Q: What does r²SCAN give for Li2PdH3 in Cmmm?
A: The bulk modulus is 77 GPa.

Q: What does r2SCAN, for the best-conducting or the mean polarisation give for MnPtSb in F-43m?
A: The energy of the lowest plasmon for the best-conducting or the mean polarisation is 1.62 eV.

Q: What does Boltzmann equation in PET-MAD, on a structure that the potential relaxed and DFT didn't give for MgZr7O15 in P-1 (temperature: 300)?
A: The mean lattice thermal conductivity at 300 K by the Boltzmann equation in a learned potential is 1.82 W/(m K), the lattice thermal conductivity in its best direction at 300 K by the Boltzmann equation in a learned potential is 2.00 W/(m K), the lattice thermal conductivity in its worst direction at 300 K by the Boltzmann equation in a learned potential is 1.62 W/(m K), the ratio of the best direction's lattice thermal conductivity to the worst's at 300 K by the Boltzmann equation in a learned potential is 1.23, the mean lattice thermal conductivity with one isotope of each element at 300 K by the Boltzmann equation in a learned potential is 1.82 W/(m K) and the mean width of the phonons, as a share of their frequency, at 300 K by the Boltzmann equation in a learned potential is 5.93 %.

Task: estimate the r²SCAN result for Ca3Y2C10 in C2/m.
Answer: bulk modulus 82 GPa

Task: estimate the r2SCAN+rVV10 result for hafnium germanate in I41/a.
Answer: shear modulus 107 GPa and Young's modulus 279 GPa

Task: estimate the DD-r2SCANH with spin-orbit coupling result for LiSbP2S6 in R3.
Answer: excess of the least direct gap over the band gap by DD-r2SCANH 0.50 eV

Task: estimate the r2SCAN+U result for Fe2W3O8 in Cc.
Answer: shear modulus 54 GPa and Young's modulus 148 GPa

Task: estimate the r²SCAN result for the (110) surface of chalcopyrite MgSiAs2 in I-42d.
Answer: ionization energy 5.47 eV

Task: estimate the Meep, on r2SCAN result for TaAsP in C2/m.
Answer: wire-grid extinction ratio at 365 nm 61.8 dB and wire-grid transmittance at 365 nm 58 %

Q: What does r2SCAN+rVV10 give for BiGeTe3 in Cmc21?
A: The magnetic moment is 0.00 μB per atom.

Task: estimate the HSE result for Mg2AsI6Br in P-1.
Answer: volume 44.3 Å³ per atom

Q: What does DD-r2SCANH with spin-orbit coupling give for K3Bi2V3O12 in C2/c?
A: The excess of the least direct gap over the band gap by DD-r2SCANH is 0.00 eV.

Task: estimate the r2SCAN's bands fitted to HSE06's (with spin-orbit coupling) result for BiSiSe3 in R-3 (temperature: 600, bands: hse06, carriers: electrons, doping: 19).
Answer: band gap of the bands used, in HSE06 with spin-orbit coupling 0.72 eV

Q: What does r²SCAN give for the (10-11) face of CoZn3 in R3?
A: The surface energy is 1.32 J/m².

Q: What does HSE06+D3 give for BeB2CN4 in Pmmn?
A: The lattice thermal conductivity along a at 300 K by the Boltzmann equation in HSE06 is 105.62 W/(m K), the lattice thermal conductivity along b at 300 K by the Boltzmann equation in HSE06 is 3.89 W/(m K), the lattice thermal conductivity along c at 300 K by the Boltzmann equation in HSE06 is 108.59 W/(m K), the share of the heat-carrying phonons' scattering that is by four-phonon collisions at 300 K by the Boltzmann equation in HSE06 is 8.8 %, the lattice thermal conductivity in its best direction at 300 K by the Boltzmann equation in HSE06 is 108.59 W/(m K) and the free path beyond which half of the heat is carried at 300 K by the Boltzmann equation in HSE06 is 38.5 nm.

Task: estimate the HSE result for vanadium(V) oxide in Ama2.
Answer: volume 18.1 Å³ per atom
Measurements on V2O5 (Pmmn) find a volume of 12.80 Å³/atom (292 K, diffraction).